Calculated properties

According to RPA, antifluorite dilithium sulfide (space group Fm-3m, No. 225) (based on the r2SCAN crystal structure) has a formation enthalpy of -1.55 eV/atom. When it is measured, the formation enthalpy is -441.4 kJ/mol (298 K).
According to r2SCAN+rVV10, tetragonal yttrium tetraboride (space group P4/mbm, No. 127) has a formation enthalpy of -0.67 eV/atom. Measurements on it find a formation enthalpy of -261.7 kJ/mol (UB4 type, 298 K, reaction calorimetry with Pt).
According to vdW-DF2, zinc-blende aluminum monophosphide has a formation enthalpy of -0.88 eV/atom. In experiments on it, the formation enthalpy is -39.8 kcal/mol (298 K).
At the r2SCAN0 level, tetragonal Mn3O8Ta2 (space group I41/a, No. 88) shows a formation enthalpy of -2.73 eV/atom.
According to vdW-DF3-opt2, HfB2O5 (space group P21/c) has a formation enthalpy of -3.01 eV/atom.
At the BLYP level, Heusler GaMnRu2 shows a formation enthalpy of -0.18 eV/atom.
At the HSE06+D3 level, tetragonal BaLa2O5Zn (space group I4/mcm, No. 140) shows a formation enthalpy of -3.01 eV/atom.
According to r2SCANh, hexagonal trisodium antimonide (space group P63/mmc, No. 194) has a formation enthalpy of -0.59 eV/atom. When it is measured, the formation enthalpy is -212.5 kJ/mol (solution calorimetry in 1 M HCl).
According to HSE06+D3, monoclinic Cs2Ge3S8Zn (space group P21/c, No. 14) (remark: it relaxed far from the starting structure) has a formation enthalpy of -0.86 eV/atom.
According to r2SCANh, tetragonal Au2Zr (space group I4/mmm, No. 139) has a formation enthalpy of -0.65 eV/atom.
According to MS2, ThSi (space group Pnma) has a formation enthalpy of -0.60 eV/atom. As measured, it has a formation enthalpy of -126 kJ/mol, or -0.653 eV/atom (298 K).
At the PET-OMat (a learned potential that was trained on PBE), at its own relaxed structure and not DFT's level, tetragonal Heusler FeRh2Sn shows a formation enthalpy of -0.28 eV/atom.
According to DFT-HSE06, CrOCl (space group Pmmn) has a formation enthalpy of -1.94 eV/atom. As measured, it has a formation enthalpy of -566.47 kJ/mol (298 K).
At the revPBE level, tetragonal plumbous oxide (space group P4/nmm, No. 129) (remark: it relaxed far from the starting structure) shows a formation enthalpy of -1.02 eV/atom. Experimentally, it has a formation enthalpy of -218.9 kJ/mol (red, 298 K).
According to r2SCANh, tetragonal GeLi2PbS4 (space group I-42m, No. 121) has a formation enthalpy of -0.97 eV/atom.
At the r2SCAN+rVV10, corrected for spin-orbit coupling level, HfAu (space group P4/nmm) shows a formation enthalpy of -0.61 eV/atom.